## Rh2Sr [P6_3/mmc]
DFT-HSE06 results
remark: doubtful: it includes the strain energy of another functional's geometry
formation energy per atom: -0.28 eV per atom

## Ta3C2 [R-3c]
PET-OMAD-S (machine-learned potential) results
formation energy per atom: -0.66 eV per atom

## Nb2Co3Al [P63/mmc]
DFT (LDA) results
remark: doubtful: it includes the strain energy of another functional's geometry
formation energy per atom: -0.37 eV per atom

## Co4Sb4Te3S [P1]
OFR2 results
remark: doubtful: it includes the strain energy of another functional's geometry
formation energy per atom: -0.28 eV per atom

## Y2Ba2Te3SeH2 [Fmmm]
SG4 results
formation energy per atom: -1.27 eV per atom

## Rh4P4Se3S [R3]
DFT-r2SCAN results
formation energy per atom: -0.76 eV per atom

## V4Ga3Si5 [P1]
DFT-r2SCAN results
formation energy per atom: -0.12 eV per atom

## Ti6CN3 [P2_1/m]
DFT-PBEsol results
formation energy per atom: -1.40 eV per atom

## In2Zn4Zr3 [C2/m]
MACE-MPA-0 (machine-learned potential) results
formation energy per atom: -0.28 eV per atom

## Nb2Te [P4/nmm], two-dimensional (2D) nanosheet, thickness 1 layer
PET-OMat-S (machine-learned potential) results
remark: doubtful: it includes the strain energy of another functional's geometry
formation energy per atom: -0.28 eV per atom

## PtNi2 [Cmcm]
DFT-HSE06 results
remark: doubtful: it includes the strain energy of another functional's geometry
formation energy per atom: -0.26 eV per atom

## In6NP4As [R3]
r2SCAN+D3(BJ)-ATM results
formation energy per atom: -0.27 eV per atom

## Ca3Sr2Ba [P4/mmm]
r2SCAN+SOC results
formation energy per atom: 0.03 eV per atom

## MgCd3S3Se [Cm]
DFT-HSE06 results
formation energy per atom: -0.96 eV per atom

## GaFe4Ti3 [P4/mmm]
SOGGA results
remark: doubtful: it includes the strain energy of another functional's geometry
formation energy per atom: -0.43 eV per atom

## Sn3In5Pt4Rh2 [Pm]
PET-OMat-S (machine-learned potential) results
formation energy per atom: -0.41 eV per atom

## Sn2Cd2P3Sb [C2]
DFT-PBEsol results
formation energy per atom: -0.04 eV per atom

## Al2AgPd6 [Fmmm]
DFT-PBEsol results
formation energy per atom: -0.54 eV per atom

## ZnLa2Ca [P4mm]
DFT-PBEsol results
formation energy per atom: -0.10 eV per atom

## CdMg3B8 [P6/mmm]
DFT-r2SCAN results
formation energy per atom: 0.00 eV per atom

## HfTaB4 [P6/mmm]
DFT-r2SCAN results
formation energy per atom: -0.88 eV per atom

## calcium zirconate [R-3]
DFT-PBEsol results
formation energy per atom: -3.37 eV per atom
observed: CaZrO3 (Pnma): formation enthalpy -1776 kJ/mol (powder, 298.15 K, hydrofluoric acid solution calorimetry)

## WAlO4 [I41/a]
DFT-r2SCAN results
formation energy per atom: -2.60 eV per atom

## Al5Ni2RuTi2 [P4/mmm]
DFT-HSE06 results
remark: doubtful: it includes the strain energy of another functional's geometry
formation energy per atom: -0.65 eV per atom